Simulation summary

We ran HSE06 hybrid DFT on orthorhombic MgSiN2 (Pna21) and found that its computed direct band gap is 5.98 eV. In experiments on MgSiN2 (Pna21), the smallest direct gap is 6.35 eV (film, optical transmittance). When InP is calculated with HSE06 hybrid DFT, the computed direct band gap is 1.36 eV. Experiment gives it a band gap of 1.41 eV (direct). When BaO6Te2 (Cmcm) is calculated with HSE06 hybrid DFT, the computed direct band gap is 3.97 eV. When AgCuAl2Se4 (I-42m) is calculated with HSE06 hybrid DFT, the computed direct band gap is 1.75 eV. When LaTiSbO6 (P312) is calculated with HSE06 hybrid DFT, the computed direct band gap is 4.88 eV, the calculated density is 5.51 g/cm^3 and the energy relative to the most stable decomposition products is -13 meV/atom. When O6SnSrTe (P312) is calculated with HSE06 hybrid DFT, the computed direct band gap is 4.72 eV. When PrRbTe4 (P4/nbm) is calculated with HSE06 hybrid DFT (remark: 4f levels left out), the computed direct band gap is 1.61 eV and the computed band gap with SOC is 0.78 eV. When trirutile CrO6Ta2 (P42/mnm) is calculated with HSE06 hybrid DFT, the computed direct band gap is 1.19 eV. We ran HSE06 hybrid DFT on GeO5SnSr (C2/c) and found that its computed direct band gap is 4.38 eV and its computed band gap with SOC is 4.32 eV. We ran HSE06 hybrid DFT on BRbS2 (R-3c) and found that its computed direct band gap is 3.83 eV. We ran HSE06 hybrid DFT on alpha-CdCrO4 and found that its computed direct band gap is 3.50 eV and its computed band gap with SOC is 3.49 eV. When Y3InO6 (Ia-3) is calculated with HSE06 hybrid DFT, the computed direct band gap is 4.06 eV and the computed band gap with SOC is 3.99 eV. In the lab, Y1.5In0.5O3 (alloy, Ia-3) shows a band gap of 4.7 eV (film, UV-vis transmission).